Simulation summary

hexagonal Bi₂Ge₃O₉ in P6₃/m, #176, indium on the germanium site, 1 in 6 by PBEsol → calculated largest gap near EF 2.938 eV, calculated E_LUMO − E_HOMO 0.000 eV
ZnIn2SiO6 in R-3 by GW (G0W0 from HSE06) → calculated largest gap near EF 3.876 eV, calculated E_LUMO − E_HOMO 3.876 eV
monoclinic rubidium copper trichloride in C2/c, #15, neutral interstitial hydrogen, 40-atom cell by HSE06 → calculated largest gap near EF 2.832 eV, calculated E_LUMO − E_HOMO 0.327 eV, total magnetic moment per cell 7 μ_B, largest on-site spin moment 0.651 μ_B
monoclinic calcium metagermanate in C2/c, #15 by B3PW91 → calculated largest gap near EF 5.212 eV, calculated E_LUMO − E_HOMO 5.212 eV
rhombohedral potassium niobate, silver on the niobium site, 1 in 7 by HSE06 → calculated largest gap near EF 1.957 eV, calculated E_LUMO − E_HOMO 1.425 eV
orthorhombic SnSi₃ in Pmmn, #59, neutral silicon-on-tin antisite defect, 32-atom cell by sX-LDA → calculated largest gap near EF 0.544 eV, calculated E_LUMO − E_HOMO 0.544 eV
geikielite (magnesium titanate) in R3̄, #148, yttrium on the titanium site, 1 in 8 by MS1 → calculated largest gap near EF 3.721 eV, calculated E_LUMO − E_HOMO 0.000 eV [expt.: undoped MgTiO3 (geikielite, R-3): band gap 3.7 eV]
monoclinic HgZnTe₂ in P2, #3, gold on the mercury site (site 1 of 2), 1 in 6 by r²SCAN+SOC → calculated largest gap near EF 0.246 eV, calculated E_LUMO − E_HOMO 0.000 eV
trigonal In₃GaP₃As in P3m1, #156 by HSE06 → calculated largest gap near EF 0.870 eV, calculated E_LUMO − E_HOMO 0.870 eV
monoclinic Ga₃Al₄N₇ in Cm, #8, zinc on the gallium site (site 1 of 3), 1 in 6 by HSE06 → calculated largest gap near EF 3.705 eV, calculated E_LUMO − E_HOMO 0.000 eV
hexagonal yttrium indium oxide in P6₃cm, #185 by r²SCAN+rVV10 → calculated largest gap near EF 2.615 eV, calculated E_LUMO − E_HOMO 2.615 eV [expt.: band gap 3.8 eV (powder, diffuse reflectance edge)]
monoclinic Sr₂HfPtO₆ in C2/m, #12 by DD-RSH-CAM → calculated largest gap near EF 4.759 eV, calculated E_LUMO − E_HOMO 4.759 eV
MgSeO4 in I-4, S substituting for Se, 1 in 8 by GW (G0W0 from r²SCAN) → calculated largest gap near EF 8.220 eV, calculated E_LUMO − E_HOMO 8.220 eV
monoclinic K₂CdAsH in P2₁/m, #11, indium on the cadmium site, 1 in 8 by HSE06 (remark: doubtful: the cells may be in different spin or electronic states, so their differences needn't come from the stated change) → calculated largest gap near EF 1.523 eV
InGaAlAs3 in P3m1, neutral Al vacancy, 24-atom cell by r2SCAN → calculated largest gap near EF 0.537 eV, calculated E_LUMO − E_HOMO 0.000 eV
rhombohedral MgIn₂SnO₆ in R3, #146 by HSE06 → calculated largest gap near EF 3.418 eV, calculated E_LUMO − E_HOMO 3.418 eV
1T-tin disulfide, bromine on the sulfur site, 1 in 18 by LAK → calculated largest gap near EF 2.054 eV, calculated E_LUMO − E_HOMO 0.000 eV [expt.: undoped SnS2 (2H polytype, hexagonal layered, P-3m1): band gap 2.48 eV (single crystal, 0 K, FTIR optical absorption)]
Ba2Zn2PAsO in Cm, Cu substituting for Zn (site 2 of 2), 1 in 8 by HSE06 → calculated largest gap near EF 1.254 eV, calculated E_LUMO − E_HOMO 0.000 eV
monoclinic Cu₂SiS₃ in Cc, #9, vanadium on the silicon site, 12.5% V by r²SCAN50 → calculated largest gap near EF 3.763 eV, calculated E_LUMO − E_HOMO 3.763 eV, total magnetic moment per cell 1 μ_B, largest on-site spin moment 1.183 μ_B [expt.: undoped Cu2SiS3 (Cc): band gap 2.56 eV (powder)]
8H polytype of cadmium iodide in P3m1, #156, selenium on the iodine site (site 2 of 8), 1 in 24 by DD-RSH-CAM → calculated largest gap near EF 1.968 eV, calculated E_LUMO − E_HOMO 1.737 eV, total magnetic moment per cell 1 μ_B, largest on-site spin moment 0.613 μ_B [expt.: undoped CdI2 (hexagonal): band gap 3.47 eV]
HfO2 in P42/nmc, W substituting for Hf, 1 in 16 by r²SCAN+D3(BJ)-ATM (remark: doubtful) → calculated largest gap near EF 2.660 eV [expt.: undoped HfO2 (phase not stated): band gap 5.93 eV]
tetragonal In₂GaAl₂As₅ in I4̄m2, #119, neutral aluminum self-interstitial, 50-atom cell by r2SCAN → calculated largest gap near EF 1.067 eV, calculated E_LUMO − E_HOMO 0.000 eV
orthorhombic Tl₃NbO₄ in Imm2, #44, cadmium on the thallium site (3-fold site), 1 in 12 by HSE06 → calculated largest gap near EF 1.689 eV, calculated E_LUMO − E_HOMO 1.279 eV, total magnetic moment per cell 1 μ_B, largest on-site spin moment 0.125 μ_B
chalcopyrite magnesium germanium arsenide, tungsten on the magnesium site, 1 in 10 by r²SCAN+rVV10 → calculated largest gap near EF 0.506 eV, calculated E_LUMO − E_HOMO 0.506 eV